Simulation summary

With HSE06, we obtain for ordered Zr0.25Ti0.75C [Pmmm] a theoretical band gap of 0.00 eV.
Calculations on Cu3AsS4 [P-43m] (+0.8% equibiaxial strain in (001)) with PBEsol yield a theoretical band gap of 0.00 eV. As measured, unstrained Cu3AsS4 (Pmn21) has a band gap of 1.24 eV.
Calculations on Pd2Cd5Cu [Cmmm] (with the lattice vectors of Pd2Cd5Au) with HSE06 yield a theoretical band gap of 0.00 eV.
With vdW-DF-cx, we obtain for Al4BAs3Sb2 [Cm] a theoretical band gap of 0.73 eV.